Calculated properties

Crystal	Symmetry	Case	Functional	Remark	Result	measured
2H-CuGaO2	-	-	DFT-r2SCAN	-	CBM shift per unit temperature at 300 K excluding lattice expansion -0.29 meV/K; ZPR_c at fixed lattice constants -98 meV; fixed-lattice ΔE_CBM(300 K) -154 meV	-
AgZnGaS3	Cm	T = 600 K	DFT-r2SCAN	-	median mean free path of heat-carrying phonons 31 nm; thermal-conductivity-weighted median phonon group velocity 2.2 km/s; median relaxation time of heat-carrying phonons 14 ps	-
Ru2Si3	Pbcn	-	HSE06 + spin-orbit coupling	-	carrier concentration n = p in the undoped material at 600 K 1.3e+15 cm⁻³; carrier concentration n = p in the undoped material at 900 K 8.5e+16 cm⁻³	-
Ti3SiN4	Pm-3m	-	DFT-r2SCAN	-	minimum silicon–nitrogen bond distance d_min 2.11 Å; minimum titanium–nitrogen bond distance d_min 2.11 Å	-
BiRhS	P213	-	r2SCAN + spin-orbit coupling	The undoped crystal's own electrons and holes change the coefficient by 10 μV/K or more up to 10¹⁹ per cm³ at 600 K and up to 10²⁰ at 900 K, and the second set's often at heavier doping and lower temperature too. Those values hang on the gap, and on giving electrons and holes the same relaxation time. r2SCAN usually makes a gap too narrow. HSE06 gives these bands a gap of 0.74 eV	thermoelectric power of the undoped crystal at 300 K 368 μV/K; thermoelectric power of the undoped crystal at 600 K 184 μV/K; thermoelectric power of the undoped crystal at 900 K 104 μV/K	-
NaTm(SO4)2	P21/m	-	DFT-r2SCAN	-	F_vib(50 K) 90 meV atom⁻¹; F_vib(100 K) 88 meV atom⁻¹; F_vib(200 K) 78 meV atom⁻¹; F_vib(298 K) 62 meV atom⁻¹; F_vib(600 K) -20 meV atom⁻¹; F_vib(1000 K) -179 meV atom⁻¹	-
Mg7SiN6	Ibam	-	DFT-r2SCAN	-	E_form -1.0 eV atom⁻¹	-
fluorite-type SrCl2	-	-	r2SCAN+rVV10	-	mean on-site interatomic force constant (IFC) for Sr 70 N/m; mean on-site interatomic force constant (IFC) for Cl 54 N/m	-
GeO2	I-42d	T = 600 K	DFT-r2SCAN	-	frequency ω at which the normalized cumulative κL reaches 50% 72 1/cm; frequency ω at which the normalized cumulative κL reaches 90% 207 1/cm	-
Sn4As3	R-3m	-	DFT-r2SCAN	-	λep 0.48; Σλ_ν/λ for the three lowest phonon branches (ν = 1–3) 14 %; superconducting critical temperature Tc 0.68 K; superconducting Tc from anisotropic theory 0.76 K; critical temperature Tc estimated with McMillan's equation 0.79 K; Allen-Dynes superconducting critical temperature 0.81 K	superconducting temperature 1.14 K (in a structure assigned to a non-centrosymmetric group, by heat capacity, on a single crystal)
LaCrIrO6	P-31c	T = 600 K	r2SCAN+U	-	median mean free path of heat-carrying phonons 6.9 nm; thermal-conductivity-weighted median phonon group velocity 2.4 km/s; median relaxation time of heat-carrying phonons 3.1 ps	-
Sr2MnAlO5	Ima2	-	r2SCAN+U	-	pressure shift rate of the highest-frequency vibrational mode 5.1 cm-1/GPa; Grüneisen parameter of the highest-frequency mode 0.82; lowest mode gamma of vibrations at 50 cm-1 or higher 0.3; bulk modulus B 129 GPa	-